Computed values

1. AuEu2Pt (Fm-3m), -1.2% equibiaxial strain in (001): PBEsol volume 22.6 Å³/atom
2. Bi3Se4, sheet: WC density of states within about 0.2 eV of the Fermi level 0.334 states/eV per atom
3. Hf4VTa5Si6 (P3): PBE density of states within about 0.4 eV of the Fermi level 0.674 states/eV per atom
4. SiSbCl (Ima2), at 1 GPa: PBE+D3(BJ) density of states within about 0.2 eV of the Fermi level 0.363 states/eV per atom
5. silicon carbide (P6_3/mmc): SCAN density of states within about 0.2 eV of the Fermi level 0.077 states/eV per atom
6. DyGe3Mn (P6_3/mmc): PBE volume 18.0 Å³/atom
7. herzenbergite (tin(II) sulfide), +1.5% equibiaxial strain in (100): rev-vdW-DF2 lattice constant a 11.22 Å, lattice constant b 4.084 Å, lattice constant c 4.382 Å, density 4.988 g/cm³, mean distance to the nearest neighbour 2.651 Å, shortest distance from Sn to its first shell of neighbours 2.651 Å; vs experimental value: SnS (Pnma): a = 11.2, b = 3.987, c = 4.334 Å (diffraction, on the paper's own axes); unstrained SnS (herzenbergite, Pnma): density = 5.22 g/cm³
8. B2 WMo (Pm-3m), at 6 GPa: WC density of states within about 0.2 eV of the Fermi level 0.510 states/eV per atom, mean Fermi velocity 6.567 10⁵ m/s
9. ordered Cd0.25Zn0.75Te (P3m1), +2.4% equibiaxial strain in (0001): LDA hole mass (harmonic mean over directions) 0.184 m_e
10. digallium triselenide (Cc), same cell size and shape as Ga2S3: LDA mean distance to the nearest neighbour 2.321 Å, mean distance from the Se site to its first shell of neighbours 2.358 Å
11. InN4Sc2Y (Pmm2): PET-OMat-S+D3(BJ) (machine-learned potential) formation energy -1.47 eV/atom
12. A15 SiTa3: r2SCAN lowest optical phonon at the zone centre (negative if imaginary) -31.09 cm⁻¹
13. Mg3Mn4O7 (Immm), -3.6% equibiaxial strain in (100): PBEsol theoretical band gap 0.00 eV
14. ClMg2Sb (R3m): PBE+D3(BJ) (remark: without LO-TO splitting) highest zone-center phonon frequency 299 cm-1
15. niobium mononitride (P-62m): PBE volume 11.5 Å³/atom; vs experimental value: NbN (Fm-3m): volume = 10.50 Å³/atom (diffraction)
16. BrPSn (P3m1), P = 2 GPa: rVV10 volume 26.1 Å³/atom